CaLaCo4As4 (space group P4/mmm) by SevenNet-0 (machine-learned potential) => heat of formation -0.70 eV/atom
V2Mn3CoSn2 (space group R3m) by HSE12s (remark: doubtful) => calculated E_g^dir 1.172 eV
α-Ga2O3 by r2SCAN => CBM effective mass 0.25 m0; vs experiment: Ga2O3 (alpha (corundum, rhombohedral), R-3c): electron mass = 0.316 m_e (film, along c, infrared ellipsometry)
PuIn2 (space group Fd-3m) by WC (remark: doubtful: the average over energy may be far from the value at the Fermi level itself, and can even change the other way) => density of states within about 0.2 eV of the Fermi energy 2.423 states/eV per atom
Ba2AsH (space group P4/nmm) by r2SCAN => C13 14.46 GPa, C33 92.14 GPa, C44 13.68 GPa, ν (Hill average) 0.276, isotropic aggregate V_P 3.449 km s⁻¹, aggregate shear-wave velocity V_S 1.919 km s⁻¹
ScSiIO6 (space group P312) by MACE-MPA-0 (machine-learned potential) => lowest zone-center optical phonon frequency (negative if imaginary) -121.2 cm^-1
Mn6S4SeTe (space group Cm) by PBEsol+DMFT (remark: not the ground state) => maximum dynamically screened moment of a d shell in the paramagnetic state 4.827 Bohr magnetons, max. d-shell μ_inst 4.845 Bohr magnetons
Y3Co2Si3 (space group C2/m) by MACE-MPA-0 (machine-learned potential) => heat of formation -0.61 eV/atom
ScSeF (space group Pmmn) by TASK => calculated E_gap 1.80 eV
SbS2 (space group C2/m), initial structure: C2 by LDA => calculated E_g^dir 1.265 eV
V2Nb2CN (space group P3m1) by HSE06 => density of states within about 0.2 eV of the Fermi energy 0.345 states/eV per atom
Y2Pt4PbGa (space group P-31m) by PBEsol => heat of formation -0.91 eV/atom
ordered In0.5Al0.5Te (space group Cm), uniaxial strain ∥ [100]: +1.5% by PBEsol => ΔE vs. the undeformed cell 0.896 meV atom⁻¹, uniaxial tensile stress (negative in compression) 0.708 GPa
Nb3Sn2 (space group P4/mbm) by r2SCAN => lattice constant a 7.315 Å, c-axis lattice parameter 3.704 Å, density 8.649 g cm⁻³, mean distance to the closest neighbouring atom 2.776 Å
In3PAs2 (space group Pm), ordering with Pm symmetry, 50% of pairs unlike by HSE06 => cell volume per atom 27.5 Å³ per atom
LaAgOSe (space group P4/nmm) by r2SCAN => hole conductivity effective mass (directional harmonic mean) 0.537 m0, G_H 36.56 GPa, isotropic Young's modulus in the Voigt–Reuss–Hill (VRH) scheme 94.21 GPa, C11 146.4 GPa, C12 53.50 GPa